DFT results

Calculations on a free-standing 2D crystal of Sb2 Se3 with DFT (LDA) yield an ionisation energy of 5.3 eV.

With PBE+D3(BJ), we obtain for a free-standing 2D crystal of monoclinic S3 Se1 W2 (Cm) (3-layer-thick film) (remark: doubtful) an ionisation energy of 5.5 eV.

With RPBE+D3, we obtain for the (110) face of Cd1 Te1 (slab thickness = 7.0 Å) an ionisation energy of 5.2 eV. In experiments on it, the ionisation energy is 5.78 eV ((110) face).

With revPBE+D3(BJ), we obtain for the (0001) face of hexagonal K3 P1 (P63/mmc) (slab thickness = 5.1 Å) an ionisation energy of 1.9 eV.

With HSE06@PBE, we obtain for the (010) face of orthorhombic Hf3 O8 Zr1 (Immm) (slab thickness = 10.3 Å) an ionisation energy of 8.2 eV.

With DFT-PBE, we obtain for the (100) face of orthorhombic Ca2 Mg1 Pb2 Sr1 (Pmn21) (slab thickness = 7.6 Å) an ionisation energy of 3.4 eV.

With HSE06@PBE, we obtain for a (11-20) surface slab of Cd1 Hg1 Te2 (approximately 7 Å thick, {110} in cubic notation) an ionisation energy of 5.5 eV.

Calculations on the (10-11) face of rhombohedral C (R-3) (10.2 Å thick hydrogen-passivated film) with DFT-r2SCAN yield an ionisation energy of 4.1 eV.

With HSE06@PBE, we obtain for the (110) face of 3C-SiC (F-43m) (7.7 Å thick hydrogen-passivated film) an ionisation energy of 5.7 eV.

Calculations on a free-standing 2D crystal of In1 Te1 with DFT-r2SCAN yield an ionisation energy of 5.7 eV.

With DFT-PBE, we obtain for a sheet of SnMgO2 (remark: doubtful) an ionisation energy of 5.4 eV.

With DFT-PBE, we obtain for the (110) face of Ga1 P1 (slab thickness = 17.3 Å) an ionisation energy of 5.3 eV. When it is measured, the ionisation energy is 5.95 eV ((110) face).

With HSE06@PBE, we obtain for the (0001) face of corundum-type In2O3 (R-3c) (slab thickness = 9.7 Å) an ionisation energy of 7.7 eV. Measurements on In2O3 (Ia-3) find an ionisation energy of 8.15 eV.

Calculations on the (010) face of monoclinic Al1 Ga1 Li2 O4 (C2/m) (slab thickness = 5.7 Å) with DFT-PBEsol yield an ionisation energy of 6.2 eV.

Calculations on the (100) face of lautite (CuAsS) (slab thickness = 11.4 Å) with DFT-PBE yield an ionisation energy of 4.4 eV.

Calculations on the (010) face of monoclinic Hg3 Se1 Te4 Zn2 (Cm) (slab thickness = 9.0 Å) with DFT-r2SCAN yield an ionisation energy of 5.4 eV.

Calculations on the (100) face of orthorhombic Cd1 Te2 Zn1 (Pmn21) (slab thickness = 9.0 Å) with DFT-r2SCAN yield an ionisation energy of 5.6 eV.

With DFT-PBEsol, we obtain for the (11-20) face of trigonal Al1 N2 Sc1 (P3m1) (slab thickness = 10.0 Å) an ionisation energy of 4.3 eV.

Calculations on a free-standing 2D crystal of monoclinic Cl4 Mg1 Zn1 (C2/m) (2-layer-thick film) with PBEsol+D3 yield an ionisation energy of 8.1 eV.

Calculations on the (010) face of monoclinic Al1 As1 Ga3 P3 (Cm) (slab thickness = 9.8 Å) with DFT-PBE yield an ionisation energy of 5.3 eV.

With DFT (LDA), we obtain for the (010) face of orthorhombic Cl1 Cs3 O1 (Pnma) (slab thickness = 4.5 Å) an ionisation energy of 1.9 eV.

With DFT-PBE, we obtain for the (11-20) surface of In2BAs3 (P3m1) (8.0 Å film) an ionisation energy of 4.8 eV.

Calculations on a free-standing 2D crystal of trigonal Hf1 S1 Se1 (P3m1) (2-layer-thick film) with DFT (LDA) yield an ionisation energy of 5.9 eV.

With optB88-vdW, we obtain for a (010) surface slab of Hf1 O4 Sn1 (film thickness ca. 7 Å, Miller indices {100} in the underlying tetragonal lattice, S substitution at the outermost O positions) an ionisation energy of 7.0 eV.

Calculations on the (11-20) face of wurtzite BN (slab thickness = 6.4 Å) with HSE06@PBE yield an ionisation energy of 7.4 eV.

With HSE06@PBE, we obtain for a free-standing 2D crystal of rhombohedral Bi2 Se1 Te2 (R-3m) (2-layer-thick film) an ionisation energy of 5.2 eV.

Calculations on the (001) face of rutile HfO2 (P42/mnm) (slab thickness = 4.8 Å) with DFT-PBE yield an ionisation energy of 4.8 eV.

With revTPSS, we obtain for a sheet of SnSe an ionisation energy of 4.2 eV.

With PW91, we obtain for the (11-20) face of trigonal Mg1 O2 Zn1 (P3m1) (slab thickness = 9.9 Å) an ionisation energy of 5.8 eV.

Calculations on the (11-20) face of trigonal Al1 In1 N2 (P3m1) (slab thickness = 5.0 Å) with DFT-PBE yield an ionisation energy of 5.1 eV.

With DFT-PBE, we obtain for the (100) face of tetragonal Al1 As5 Ga4 (I-4) (slab thickness = 13.5 Å) an ionisation energy of 4.5 eV.

Calculations on the (11-20) face of hexagonal H1 Sc1 Te3 Zn2 (P-6m2) (slab thickness = 9.7 Å) with DFT-r2SCAN yield an ionisation energy of 5.0 eV.